First-principles data

We ran DFT-PBEsol on trigonal In2AlSb3 (space group P3m1) and found that its volume is 33 Å³ per atom.

Measurements on CaCO3 (R-3c) at ambient pressure find a volume of 12.27 Å³/atom (diffraction). We ran DFT-PBEsol on calcite calcium carbonate (space group R-3c) (under an applied pressure of 10 GPa) and found that its volume is 11 Å³ per atom.